DFT results

- AlGa4NP4 (P1), -2.4% biaxial strain in the (001) plane: HSE volume 17.5 Å³/atom
- orthorhombic YSeCl (Pmmn): MACE-MPA-0+D3(BJ) (machine-learned potential) volume 28.5 Å³/atom
- monoclinic Cu4ZnHgSn2Se6Te2 (Cm), -3% strain applied along the [010] axis: PET-OMAD-S (machine-learned potential) volume 24.4 Å³/atom
- monoclinic NbTa4PtAl2 (Pm): HSE volume 16.8 Å³/atom
- Ba2CuP2 (Cmc21): r²SCAN volume 29.5 Å³/atom
- SO2 (P42/mbc): optB88-vdW volume 13.9 Å³/atom; vs experiment: SO2 (Aea2): volume = 18.45 Å³/atom (143 K, diffraction)
- cubic InBi (Fm-3m): MS0 volume 29.9 Å³/atom; vs experiment: InBi (P4/nmm): volume = 29.88 Å³/atom (diffraction)
- tetragonal InGaAsSb (P4/mmm): r²SCAN volume 23.6 Å³/atom
- Ni2PtAl3 (P3m1), +1% biaxial strain in the (10-10) plane: HSE volume 13.6 Å³/atom
- monoclinic Rb6H4ClF (C2/m): r²SCAN volume 27.8 Å³/atom
- rhombohedral ZnSc4As4S (R3m), -1% strain applied along the [11-20] axis: MACE-MPA-0+D3(BJ) (machine-learned potential) volume 26.7 Å³/atom
- monoclinic Pd7Ag4 (C2/m): SevenNet-l3i5 (machine-learned potential) volume 16.2 Å³/atom
- tetragonal Tl4CdHgSi2Te8 (P-42m): r²SCAN volume 32.7 Å³/atom
- tetragonal Cr3C2 (P4/mbm), +1% (110) biaxial strain: GGA-PBEsol volume 8.3 Å³/atom; vs experiment: unstrained Cr3C2 (Pnma): volume = 8.98 Å³/atom (diffraction)
- hexagonal HfSiC2 (P63mc): GGA-PBEsol volume 13.0 Å³/atom
- Ge13C3 (R3m): PET-MAD-S 1.6 (machine-learned potential) volume 18.5 Å³/atom